First-principles data

- B4 N3 P1 [P-6m2]: r2SCAN+D3(BJ) cell volume per atom 11 Å³ per atom
- C1 Hf5 N4 [I4/m]: MACE-MPA-0 (machine-learned potential) C44 147.9 GPa, Poisson's ratio (Hill) 0.265, aggregate compressional wave velocity VP 6.130 km/s, transverse wave speed cT in a polycrystalline solid 3.468 km/s, elastic Debye temperature θD 505.0 K
- Al2 Co1 Cu1 [P-6m2]: GGA-PBE net magnetic moment μ 0.1 μ_B/atom
- La1 Lu1 O3 [P3m1], at the lattice parameters of LaScO3: HSE03 computed Eg (direct) 5.710 eV [experimental value: La1 Lu1 O3 (Pnma): optical gap = 5.6 eV (at an unstated temperature, on a single crystal)]
- Hf3SnO8 [P-43m]: GGA-PBE computed band gap Eg 4.0 eV
- Cu6ZnGe [P-6m2], -0.8% biaxial strain in the (0001) plane: GGA-PBE electronic density of states near the Fermi level (within about 0.2 eV) 0.296 states/eV per atom
- Al2 Ga1 In3 N6 [Cm], -2.4% biaxial strain parallel to (001): r²SCAN computed Eg (direct) 1.293 eV
- Mn [Im-3m]: RPBE (remark: not the ground state; doubtful: the cell isn't fully relaxed) net magnetic moment μ 0.0 μ_B/atom
- Ge1 Hf1 O8 Sn1 Zr1 [I-4]: SevenNet-0 (machine-learned potential) cell volume per atom 11 Å³ per atom
- Au [Fm-3m]: LDA bulk modulus K 197 GPa [experimental value: bulk modulus = 171 GPa (isothermal)]
- Nb1 Se2 [R3m], at the lattice parameters of NbS2: PBE+D3(BJ) electronic density of states near the Fermi level (within about 0.2 eV) 0.772 states/eV per atom, mean Fermi velocity ⟨vF⟩ 2.824 10⁵ m/s, directionally averaged bare plasma frequency 3.180 eV, bare in-plane plasma frequency ωp,ab 3.819 eV, Drude plasma energy ħω_p along the c axis 1.087 eV, bulk resistivity × MFP, directional mean 15.36 10⁻¹⁶ Ω m² [experimental value: Nb1 Se2 (P63/mmc): plasma energy = 2.71 eV (in the basal plane, from the integrated optical conductivity, on a single crystal); unstrained Nb1 Se2 (P63/mmc): plasma energy = 2.71 eV (in the basal plane, conductivity sum rule to 8), plasma energy = 1.21 eV (along c, conductivity sum rule to 8)]
- WNbO4 [Cmmm], -1.5% uniaxial strain along [010]: LDA cell volume per atom 11 Å³ per atom
- Ge2 Pd1 Pt1 [Pmn21], +2% [100] uniaxial strain, lateral dimensions fixed: SevenNet-0 (machine-learned potential) total energy per atom referenced to zero strain 2.747 meV per atom, uniaxial stress (+ tensile, − compressive) 2.571 GPa
- LuLaTe6, sheet, -1.2% biaxial strain in its plane: PET-OMAD-S (machine-learned potential) total energy per atom referenced to zero strain 3.794 meV per atom, mean in-plane stress (σxx + σyy)/2 (negative in compression) -2.247 N/m
- Eu1 Pb1 S2 [R-3m]: GGA-PBE net magnetic moment μ 1.7 μ_B/atom
- Bi2 S1 Se1 Te1, nanosheet: PBE+SOC (remark: doubtful) electron affinity χ 5.6 eV